trigonal SnSi$_{7}$C$_{8}$ (space group P3m1) ((0001)-plane biaxial strain: +1.6%) was studied in PBE, where its E(ε) − E(0) equals 8.771 meV/atom and its average of the two in-plane principal stresses (tension taken as positive) equals 7.682 GPa.
rhombohedral CsKCl$_{2}$ (space group R$\bar{3}$m) ((0001)-plane biaxial strain: +1%) was studied in PBEsol, where its lowest optical phonon frequency at Γ (imaginary shown as negative) equals 68.09 1/cm, its direction-averaged optical dielectric constant equals 2.461, its n$_{∞}$ (orientational average) equals 1.569 and its double refraction (n$_{e}$ − n$_{o}$) equals 0.003.
CdZn5O6 (space group P3m1) (+1% biaxial strain in the (0001) plane, other dimensions held) was studied in PBE, where its mean nearest-neighbour distance equals 2.025 Å, its shortest Cd–X distance (X in the first shell) equals 2.177 Å and its largest Cd–ligand distance in the first coordination shell equals 2.261 Å.
Within r2SCAN, monoclinic GaScN$_{2}$ (space group Cm) (lattice fixed to that of GaAlN$_{2}$) is found to have a m$_{e}$* of 0.78 m_0.
tetragonal Hf$_{2}$Au (space group I4/mmm) was studied in PET-OMat-S (machine-learned potential), where its cell volume per atom equals 20.6 A^3/atom. In the lab, it shows a volume of 20.19 Å³/atom (diffraction).
Within PBEsol, trigonal InGaN$_{2}$ (space group P3m1) is found to have a cell volume per atom of 13.4 A^3/atom.
AgGaSn2O6 (space group R3) was studied in PBE, where its ΔH$_{f}$ equals -1.33 eV per atom.
Within PBEsol, monoclinic Sb$_{6}$C$_{5}$Se$_{5}$ (space group Cm) is found to have a cell volume per atom of 21.6 A^3/atom.
Within PET-MAD-S 1.6 (machine-learned potential), trigonal Ge$_{3}$SSe$_{2}$ (space group P$\bar{3}$m1) is found to have a Hill-averaged shear modulus G$_{H}$ of 36.17 GPa, a Hill-averaged Young's modulus of 89.66 GPa, a C$_{11}$ of 103.5 GPa, a C$_{12}$ of 26.38 GPa, a C$_{13}$ of 42.65 GPa and a C$_{33}$ of 85.72 GPa.
Ga4Al3As7 (space group Cm) (+1.2% biaxial strain in the (100) plane) was studied in MACE-MPA-0 (machine-learned potential), where its E(ε) − E(0) equals 3.029 meV/atom and its average of the two in-plane principal stresses (tension taken as positive) equals 1.685 GPa.
tetragonal CsKSn$_{2}$Br$_{6}$ (space group P4/mmm) was studied in HSE06@PBE, where its calculated E$_{g}$ equals 0.88 eV.
Within PBE, orthorhombic KBiHf$_{2}$O$_{6}$ (space group Amm2) ((001)-plane biaxial strain: +1.6%) is found to have a cell volume per atom of 14.7 A^3/atom.
Na2Li2TeSe (space group R3m) was studied in PBEsol, where its lowest optical phonon frequency at Γ (imaginary shown as negative) equals 56.39 1/cm.
trigonal Sn$_{3}$C$_{2}$Ge (space group P3m1) was studied in PET-MAD-S 1.6 (machine-learned potential), where its cell volume per atom equals 19.6 A^3/atom.
Within AM05, rhombohedral MnCo$_{3}$Ni (space group R3m) (2 GPa) is found to have a calculated E$_{g}$ of 0.00 eV.
A 2D form of Hf$_{3}$S$_{5}$Se was studied in RPBE, where its calculated lowest direct bandgap equals 1.832 eV.